Q: What does r²SCAN give for V2BeP in P21/m?
A: The incompressibility is 201 GPa.

Q: What does r2SCAN+D4 give for (C3H3N3)2(I2) in C2/m?
A: The E_f is 0.08 eV atom⁻¹.

Q: What does the Wannier-Mott model (r2SCAN, capped by the Bethe-Salpeter equation) give for CdSnSeBr2 in Cmcm?
A: The theoretical excitonic binding energy entering the optical bandgap is 0.26 eV.

Task: estimate the optB86b-vdW result for the thallium silver sulfide TlAgS in C2/m.
Answer: theoretical VBM–CBM gap 0.60 eV

Task: estimate the PBE result for the lutetium nickel germanide LuNi3Ge2 in P6/mmm.
Answer: net magnetic moment μ 0.00 μB per atom

Q: What does r²SCAN give for the cesium lanthanum ruthenium oxide CsLaRu2O7 in P4/mmm?
A: The E_f is -1.86 eV atom⁻¹.

Q: What does r2SCAN+U fit to orders, Monte Carlo give for Rb3FeF5 in P4/mmm (transition: Néel)?
A: The T_N (fit to magnetic configurations) is 43 K.

Task: estimate the r²SCAN result for the sodium copper sulfide Na3Cu7S7 in P-6m2.
Answer: density 4.20 g/cm³, E_compound − E_competing phases 21 meV per atom, cohesive energy 3.59 eV atom⁻¹ and D(EF) 0.66 per eV per atom

Q: What does r2SCAN+D4 give for telluronevskite (Bi3TeSe2) in P-3m1?
A: The theoretical VBM–CBM gap is 0.00 eV.

Task: estimate the r²SCAN result for titanium monohydride (TiH) in Fm-3m.
Answer: density 4.46 g/cm³, E_compound − E_competing phases 57 meV per atom, cohesive energy 3.87 eV atom⁻¹ and D(EF) 0.78 per eV per atom

Q: What does r²SCAN give for CsCl-type ScIr?
A: The E_f is -1.12 eV atom⁻¹.
In experiments on it, the formation enthalpy is -180 kJ/mol (give or take 0.031, by direct synthesis calorimetry).

Q: What does r²SCAN give for the lithium thulium fluoride LiTmF4 in P21/m?
A: The density is 6.52 g/cm³.

Task: estimate the PBE result for Sc2IrCu intermetallic in Fm-3m.
Answer: atomic volume 17.0 A^3/atom

Task: estimate the r2SCAN+rVV10 result for NbReO4Cl4 in C2.
Answer: E_f -1.71 eV atom⁻¹

Task: estimate the r2SCAN+U result for tungsten(III) chloride (WCl3) in R-3c.
Answer: maximum local magnetic moment 1.88 μ_B, μ0M 0.00 T and energy gain of the FM state over the most stable alternative spin configuration -7 meV per magnetic atom

Task: estimate the r2SCAN+U result for the lithium cobalt oxide Li3Co2O5 in P-1.
Answer: atomic volume 8.0 A^3/atom

Task: estimate the HSE06 result for Zn2Hf3Ta2O13 in P1.
Answer: theoretical Eg^dir 5.10 eV, density 9.36 g/cm³ and E_compound − E_competing phases 78 meV per atom

Q: What does r2SCAN+U give for the tantalum molybdenum oxide TaMo2O6 in Pc?
A: The atomic volume is 11.9 A^3/atom.

Task: estimate the HSE06 result for CuC2O4·2H2O in C2/m.
Answer: electronic band gap at the HSE06 level 4.20 eV

Task: estimate the r2SCAN+rVV10 result for cubic nitrogen dioxide in Im-3.
Answer: atomic volume 12.2 A^3/atom
In the lab, NO2 (Im-3) shows a volume of 12.94 Å³/atom (100 K, diffraction).

Task: estimate the PBE result for the rubidium aluminum telluride RbAlTe2 in I4/mcm.
Answer: density 4.26 g/cm³, E_compound − E_competing phases -46 meV per atom and cohesive energy 3.05 eV atom⁻¹

Q: What does r2SCAN+rVV10 give for Tl2BaGeTe4 in I-42m?
A: The theoretical VBM–CBM gap is 0.35 eV.

Task: estimate the HSE06 result for Bi2HfO4Se in P4/mmm.
Answer: theoretical Eg^dir 2.12 eV

Task: estimate the r2SCAN+rVV10 result for the rubidium aluminum selenide RbAlSe2 in C2/c.
Answer: atomic volume 30.7 A^3/atom